Calculations on a (010)-oriented MgCdTa₄O₁₂ surface [Cmmm] with r2SCAN meta-GGA yield an IP of 7.8 eV.
With r2SCAN meta-GGA, we obtain for AcTa₂Ru₃ [P4/mmm] a formation energy from the elements of -0.3 eV atom⁻¹.
Experiment gives ZnSiP2 (I-42d) a density of 3.35 g/cm³ (298 K, pycnometry). Calculations on chalcopyrite zinc silicon phosphide [I-42d] with r2SCAN meta-GGA yield a calculated density of 3.41 g/cm³, an energy above the convex hull of competing phases of -156 meV per atom and a cohesion energy of 3.63 eV atom⁻¹.
Calculations on LiNi₂Si₄ [R-3m] with r2SCAN meta-GGA yield a net spin moment of 0.0 μB per atom.
Calculations on GdAg₂₄AlRh₆F₄₈ [P1] with r2SCAN meta-GGA yield a volume per atom of 14 Å³/atom.
Calculations on Sr₂Cd₂P₂Se [R-3m] with HSE06 hybrid DFT yield a calculated energy band gap of 1.9 eV.
With r2SCAN meta-GGA, we obtain for strontium aluminate [Pnma] a calculated density of 4.81 g/cm³, an energy above the convex hull of competing phases of 163 meV per atom and a cohesion energy of 6.06 eV atom⁻¹.
Calculations on Ca3RuO6 [R-3] with r2SCAN meta-GGA yield a calculated density of 3.86 g/cm³, an energy above the convex hull of competing phases of 10 meV per atom, a cohesion energy of 5.37 eV atom⁻¹ and a density of states at the Fermi level of 0.48 per eV per atom.
Calculations on a Te-site vacancy in Sr₅Bi₂Te₂ [R3] with the study of a defect in HSE06 (with r2SCAN+rVV10's lattice and size correction) yield a depth of the defect donor level from the conduction band edge (HSE06 hybrid functional) of 0.66 eV and a depth of the deepest CTL from the closest band edge (HSE06 hybrid functional) of 0.66 eV.
With r2SCAN meta-GGA, we obtain for SrRh3O6 [Pnma] a shear elastic modulus of 78 GPa and a Young's modulus of elasticity of 205 GPa.
With r2SCAN meta-GGA, we obtain for a (001)-oriented SrAs₂O₄ surface [P2₁/c] an E_surf of 0.2 J m⁻².
With r2SCAN meta-GGA, we obtain for V₃O [P4₂/mnm] a formation energy from the elements of -1.1 eV atom⁻¹.
With r2SCAN meta-GGA, we obtain for Ti₄NbN₅ [P6₃/mmc] a calculated density of 6.06 g/cm³, an energy above the convex hull of competing phases of 2 meV per atom, a cohesion energy of 6.72 eV atom⁻¹ and a density of states at the Fermi level of 0.36 per eV per atom.
With r2SCAN meta-GGA, we obtain for Ta₂Ag₂Al₂C [R-3m] a net spin moment of 0.0 μB per atom.
With r2SCAN meta-GGA, we obtain for Mn₈SnC₄ [I4/m] an area-weighted mean surface energy from the Wulff construction of 1.55 J m⁻², a Wulff area fraction of the main facet family of 41 %, a flatness of the equilibrium crystal habit of 1, a particle elongation (Gibbs–Wulff construction) of 1.07, an equilibrium crystal shape (ECS) sphericity Ψ of 0.94 and a formation energy of a 5 nm nanoparticle of 0.104 eV atom⁻¹.
Calculations on Pb₃CdRu₄O₁₄ [C2] with r2SCAN meta-GGA yield a calculated density of 8.19 g/cm³, an energy above the convex hull of competing phases of 21 meV per atom, a cohesion energy of 4.59 eV atom⁻¹ and a density of states at the Fermi level of 0.18 per eV per atom.
With r2SCAN+rVV10, we obtain for SiBAsO6 [P21] a net spin moment of 0.0 μB per atom.
Calculations on TaMoB2 [C2/m] with DFT (PBEsol) yield a calculated energy band gap of 0.0 eV.
Calculations on the (100) surface of EuTiO3 [I4/mcm] with r2SCAN meta-GGA (remark: on (100), N next to Eu and Ti, H to O) yield a ΔE‡_diss(NH₃*, r²SCAN) of 0.47 eV and a r2SCAN TS energy for NH₃ dissociation relative to the gas-phase molecule and clean surface of -0.59 eV.
Calculations on CdZnAsI [Pna21] with HSE06 hybrid DFT yield a calculated energy band gap of 1.9 eV.
With r2SCAN+U, we obtain for Ca₃CuFe₁₂Ti₁₆O₄₈ [Cm] (remark: the magnetic order is undecided) a maximum local magnetic moment of 3.98 μB, a μ_0M_s of 0.54 T and an energy change from FM to the most stable non-FM ordering of -2 meV per magnetic atom.
With r2SCAN meta-GGA, we obtain for a (131)-oriented B33 HfPt surface [Cmcm] a WF of 3.8 eV.
Calculations on Cd₂BeTe₂I₂ [C2] with r2SCAN+rVV10 yield a shear elastic modulus of 13 GPa and a Young's modulus of elasticity of 34 GPa.
Calculations on InSnBr4 [C2/m] with r2SCAN meta-GGA yield a calculated density of 4.25 g/cm³, an energy above the convex hull of competing phases of 65 meV per atom and a cohesion energy of 2.66 eV atom⁻¹.
As measured, ScAlO3 (Pnma) has a volume of 9.30 Å³/atom (293 K, diffraction). With r2SCAN meta-GGA, we obtain for ScAlO3 [R3c] a volume per atom of 10 Å³/atom.
Measurements on CuGaTe2 (I-42d) find a density of 5.99 g/cm³ (chalcopyrite) and a cohesive energy of 3.239 eV per atom (heat of atomization). With r2SCAN meta-GGA, we obtain for chalcopyrite copper gallium telluride a calculated density of 5.91 g/cm³, an energy above the convex hull of competing phases of -36 meV per atom and a cohesion energy of 3.16 eV atom⁻¹.
Calculations on Ag₃TaO₄ [C2/c] with r2SCAN meta-GGA yield a calculated energy band gap of 1.7 eV.
Calculations on a (01-12)-oriented Y₃Ag₂Al₇ surface [R-3m] with r2SCAN meta-GGA yield a WF of 3.8 eV.
With r2SCAN meta-GGA, we obtain for a (310)-oriented K₂Na₁₃ surface [P4₂/mnm] a WF of 2.6 eV.
Calculations on a (10-12)-oriented Mg₂Al₂Si₆C₇O₃ surface [P-3m1] with r2SCAN+rVV10 yield an E_surf of 3.2 J m⁻².
With r2SCAN meta-GGA, we obtain for the (121) surface of NaYSiO4 [Pnma] an E_surf of 1.2 J m⁻².
Calculations on Mg₂MnNi₂Cu [Cmcm] with r2SCAN meta-GGA yield a maximum local magnetic moment of 3.61 μB, a μ_0M_s of 0.59 T, a magnitude of the spin polarisation P at the Fermi energy of 17 % and an energy change from FM to the most stable non-FM ordering of 59 meV per magnetic atom.